CsTlMgSnO₄ (space group No. 4) | a hybrid's calculation of manganese's light (HSE06 ΔSCF on r²SCAN+U's structure, scaled to measurement) | Mn²⁺ emission energy: 2.19 eV